Computed values

The (11-20) facet of InGaPSb in R3m, #160 (d_slab = 4.3 Å) was studied in PET-MAD-S 1.6 (machine-learned potential), where its specific surface energy equals 0.33 J m-2.

A neutral vacant magnesium site in MgZnO2 in P3m1, #156 (-1% biaxial (0001) strain, 36-atom supercell, elemental reference states) was studied in WC (remark: doubtful: it includes the strain energy of another functional's geometry), where its E_form equals 8.80 eV.

Within LDA, SrLaGe4 in P6/mmm is found to have an E_form of -0.59 eV per atom.

Within PBEsol, the (1 1 0) facet of MgZnSe2 in P4/mmm, #123 (d_slab = 8.2 Å) is found to have a DOS near EF (about ±0.2 eV) of 0.115 states/eV per atom.

Within PBE, a phosphorus atom occupying a tellurium lattice site (next to 1 Nb and 2 W) in a sheet of NbWTe4 (+3% in-plane biaxial strain, 1 in 24 substituted) is found to have a lattice parameter along the a axis of 3.713 Å, a lattice constant b of 6.434 Å, a vertical distance between the top and bottom atoms of 3.745 Å, a mean dopant-site bond length (CN = 3) of 2.484 Å and a per-atom area change ΔA/A0 of 0.000 %.

Experimentally, the (110) surface of ZnSe (F-43m) has a surface energy of 0.6 J/m² ((110) face, fracture energy, fracture experiments). Within PBEsol, the (1 1 0) facet of ZnSe (d_slab = 12.2 Å) is found to have a specific surface energy of 0.41 J m-2.

Within LDA, the (1 0 0) facet of ZrLiSiAs in P4/nmm, #129 (d_slab = 5.4 Å) is found to have a DOS near EF (about ±0.2 eV) of 0.543 states/eV per atom.

Within PBE, Na2SbNbO6 in Fm-3m is found to have an ε(0) of 47.7.

The (0 1 0) facet of Mg2HgZnSe4 in Cm, #8 (d_slab = 8.4 Å) was studied in PBEsol, where its calculated E_gap equals 1.81 eV.

Within HSE06@PBE, Sn3S2Se4 in R3, #146 is found to have a calculated Eg^dir of 1.544 eV.

Within PBEsol, a strontium atom occupying a barium lattice site in BaMn2As2 in I4/mmm, #139 (1 of 5 replaced) is found to have a DOS near EF (about ±0.4 eV) of 0.421 states/eV per atom, a M_tot per cell of 0.000 μ_B and a max. atomic spin moment ms of 3.133 μ_B.

WMoO6 in Pm, #6 was studied in PBE0@PBE, where its calculated E_gap equals 3.64 eV.

Within PBE, Sc2CO in P-6m2, #187 (remark: doubtful: it includes the strain energy of another functional's geometry) is found to have an E_form of -1.80 eV per atom.

Within HSEsol, an arsenic atom occupying an oxygen lattice site (next to 3 W) in WVO4 in P-6m2, #187 (1 of 16 replaced) is found to have a M_tot per cell of 3.874 μ_B and a max. atomic spin moment ms of 0.895 μ_B.

C substituting for N (site 1 of 8) in GeSi5N8 in Pm (1 in 24) was studied in PBE (remark: doubtful: it includes the strain energy of another functional's geometry), where its ΔE_sub equals 3.31 eV.

Within r²SCAN+D3(BJ), a neutral carbon interstitial in trigonal Te in P3221, #154 (supercell of 27 atoms) is found to have a maximum host-atom displacement of 1.395 Å.

The (0001) facet of alpha-Bi (d_slab = 11.6 Å) was studied in r2SCAN, where its ⟨dNN⟩ equals 3.073 Å, its film thickness (nucleus to nucleus) equals 10.01 Å and its shortest interatomic contact equals 3.071 Å.

Na3SbSe2S2 in Fmm2 was studied in PBE, where its CBM effective mass equals 0.76 mₑ.

When SiO2 (amorphous) is measured, the electron affinity is 0.9 eV (298 K). Within HSE06@PBE, the (0 0 1) facet of α-cristobalite SiO2 (d_slab = 5.3 Å) is found to have an electron affinity χ of 3.73 eV.

Experimentally, Fe (δ, Im-3m) has a mean surface energy of 1.91 J/m² (at melting point, in argon, zero creep). The (1 1 1) facet of alpha-Fe (d_slab = 14.6 Å) was studied in revPBE (remark: doubtful: it includes the strain energy of another functional's geometry), where its specific surface energy equals 2.60 J m-2.

A (100) slab of Pt2GeSi (t_film ≈ 7 Å, surface ∥ parent {110}_tet, Ta replacing the outermost Ge) was studied in PW91, where its DOS near EF (about ±0.2 eV) equals 0.427 states/eV per atom.

Within r2SCAN, AgBiAsI in R3m, #160 is found to have a calculated Eg^dir of 0.997 eV.

Within PET-OMat-S (machine-learned potential), AlIn2GaTe4 in I422 is found to have a highest Γ-point phonon frequency of the simulation cell of 178.4 cm-1.

Within LDA, the (0001) facet of RuCo2 in P-3m1, #164 (d_slab = 12.2 Å) (remark: not the ground state) is found to have a workfunction of 5.29 eV.

A sheet of AgF2 in P21/c (2 layers) was studied in PBE+D3(BJ), where its workfunction equals 7.15 eV.

Within PBEsol, a neutral Nb vacancy in TiNbMoSi6 in P2 (36-atom cell, from the pure elements) is found to have an E_form of 3.88 eV.

A neutral vacant nitrogen site (next to 1 Ge) in MgGeN2 in P3m1, #156 (supercell of 36 atoms) was studied in PBEsol, where its maximum host-atom displacement equals 0.112 Å.

Experimentally, CdZn3O4 (alloy, P63mc) has a band gap of 2.46 eV (film, near-band-edge luminescence). Within LAK, CdZn3O4 in Cm, #8 is found to have a calculated E_gap of 0.97 eV.

Within r2SCAN, a nitrogen atom occupying an oxygen lattice site (site 4 of 4) in MgCuO2 in P21/m, #11 (12.5% N doping) (remark: doubtful: the moment doesn't fit the electron count, so bands are partly filled on this k-mesh) is found to have a M_tot per cell of 1.792 μ_B and a max. atomic spin moment ms of 0.565 μ_B.

A two-dimensional (2D) nanosheet of Sb2Se2Te in R-3m, #166 (1-layer) was studied in PBE+D3(BJ), where its electron affinity χ equals 4.55 eV.

Within SevenNet-l3i5+D3(BJ) (machine-learned potential), a fluorine atom occupying an oxygen lattice site in rhombohedral BaTiO3 in R3m, #160 (1 of 21 replaced) is found to have a ΔE_sub of -0.97 eV.

Within PBEsol, Nb2CoCuSn2 in P3m1, #156 is found to have a lattice parameter along the a axis of 4.345 Å, a unit cell dimension c of 6.033 Å, a ρ of 9.188 g/cc, a ⟨dNN⟩ of 2.606 Å and a shortest interatomic contact of 2.531 Å.